DFT results

crystal; space group; system; expt.; method; result
hexagonal cadmium telluride; -; -; CdTe (F-43m): volume = 34.01 Å³/atom (diffraction); PBEsol; mean atomic volume 34 Å^3/atom
TaNbCN; Cm; +1.2% uniaxial strain along [100]; -; r²SCAN; "average DOS within approximately ±0.2 eV of the Fermi level 0.520 states/eV per atom; Fermi-surface average of vF 3.410 10⁵ m/s"
TiNi2In; Fm-3m; (001)-plane biaxial strain: +0.75%; -; r²SCAN; "ρ 8.270 g/cm³; mean nearest-neighbour (NN) spacing 2.634 angstrom; shortest In–neighbor distance in the first coordination shell 2.634 angstrom; distance from indium to the furthest atom in its first coordination sphere 2.634 angstrom; strain along the (001) plane normal -1.001 %"
Fe5Ni; Cmmm; at 7.5 GPa; -; PBE; "average DOS within approximately ±0.2 eV of the Fermi level 1.094 states/eV per atom; spin polarization around the Fermi energy -26.18 %; highest spin magnetic moment among all atomic sites 2.522 Bohr magnetons"